Computed values

M'-LuTaO4 (space group P2/c) by HSEsol → computed smallest valence-to-conduction band gap at the same k-point 5.926 eV
AgSc4AlSe8 (space group P-42m), +1.2% uniaxial strain along [100] by DD-r2SCANH → computed smallest valence-to-conduction band gap at the same k-point 2.929 eV
As₂C₂F₁₂N₂Te₄ (space group P2₁/c), at 8 GPa by r2SCAN+rVV10 → computed smallest valence-to-conduction band gap at the same k-point 1.309 eV
AuInSnTe₄ (space group I4̄) by evGW0@r2SCAN → computed smallest valence-to-conduction band gap at the same k-point 0.896 eV
rock salt yttrium mononitride, +0.75% uniaxial strain along [001] by QSGW → computed smallest valence-to-conduction band gap at the same k-point 1.858 eV; vs measured: unstrained YN (Fm-3m): smallest direct gap 1.45 eV (powder, optical absorption edge)
Ga₂HfMgO₆ (space group R3) by WC → computed smallest valence-to-conduction band gap at the same k-point 3.651 eV
H-type La2Si2O7 (space group P-1), +1.5% uniaxial strain along [010] by DD-RSH-CAM → computed smallest valence-to-conduction band gap at the same k-point 8.558 eV
B₂GeMgO₆ (space group R3̄), at 8 GPa by HSE06 → computed smallest valence-to-conduction band gap at the same k-point 7.194 eV, median of the optical transition energies 14.91 eV